First-principles data

Sn₄CuLiScHf (Pmm2) was studied in DFT-PBEsol, where its cell volume per atom equals 19.8 Å³/atom.
Within DFT-HSE06, Ti6N6TeS2 (P-31m) is found to have a cell volume per atom of 12.6 Å³/atom.
Within HSE12s, Pd₂Pt₂Ca₂P₃ (I4̄m2) is found to have a cell volume per atom of 17.8 Å³/atom.
Ti3Mo4 (I4/mmm) (at 10 GPa) was studied in DFT-HSE06, where its cell volume per atom equals 15.1 Å³/atom.
SrB2PbO6 (R-3) was studied in DFT-HSE06, where its cell volume per atom equals 12.6 Å³/atom.
Within DFT-PBEsol, ScO₂ (P4₂/mnm) is found to have a cell volume per atom of 12.4 Å³/atom.
CdHf₃C₂ (P6₃/mmc) (+0.8% biaxial strain in the (11-20) plane) was studied in PET-OMAD-S (machine-learned potential), where its cell volume per atom equals 15.7 Å³/atom.
Within DFT-r2SCAN, CuRb₂Cs₃SbP (R3m) is found to have a cell volume per atom of 38.8 Å³/atom.
Sn4SSeTe2 (P4/mmm) was studied in SevenNet-l3i5 (machine-learned potential), where its cell volume per atom equals 29.5 Å³/atom.
Within PET-MAD-S 1.6 (machine-learned potential), LiCaSeF (P4/nmm) is found to have a cell volume per atom of 17.1 Å³/atom.
Ca₄SbS₂Cl (I4/mmm) was studied in DFT-HSE06, where its cell volume per atom equals 26.2 Å³/atom.
Cs2TeO2F4 (I4/mmm) (at 2 GPa) was studied in DFT-PBEsol (remark: doubtful: two programs disagree under PBEsol), where its cell volume per atom equals 19.0 Å³/atom.
chalcopyrite CdGeAs₂ was studied in optB88-vdW, where its cell volume per atom equals 26.8 Å³/atom.
ordered Ba₀.₅Ca₀.₅Pb₂ (Pnma) was studied in DFT-HSE06, where its cell volume per atom equals 34.0 Å³/atom.
Au2InBi (Pmmm) was studied in DFT-r2SCAN, where its cell volume per atom equals 24.4 Å³/atom.
Within rVV10, Sn₂VTiS₈ (P3̄m1) is found to have a cell volume per atom of 21.3 Å³/atom.
Sr3Mg2Ag2Bi4 (P-3m1) was studied in vdW-DF2, where its cell volume per atom equals 34.2 Å³/atom.
Within MS1, MoIn₆O₁₂ (R3̄) is found to have a cell volume per atom of 12.5 Å³/atom.
V₂Ti₂C₃ (R3m) was studied in DFT-PBEsol, where its cell volume per atom equals 10.4 Å³/atom.
SnMgPb₂S₄ (Pmm2) was studied in SevenNet-0 (machine-learned potential), where its cell volume per atom equals 24.4 Å³/atom.
ordered Hf₀.₂₅Zr₀.₇₅S₀.₇₅Se₁.₂₅ (Cm) (at 2 GPa) was studied in GFN1-xTB (tight binding) (remark: doubtful: it relaxed to a cell whose proportions differ from the given one's by over 8%), where its cell volume per atom equals 22.7 Å³/atom.
Within DFT-r2SCAN, ZnCuSrAs₂ (C2) is found to have a cell volume per atom of 20.5 Å³/atom.
Within MACE-MPA-0 (machine-learned potential), MnCa₂O₄ (I4/mmm) (remark: not the ground state) is found to have a cell volume per atom of 12.1 Å³/atom.
Experimentally, Sn7Co2La3 (Cmmm) has a volume of 24.28 Å³/atom (diffraction). Within DFT-PBEsol, Sn₇Co₂La₃ (Cmmm) is found to have a cell volume per atom of 23.8 Å³/atom.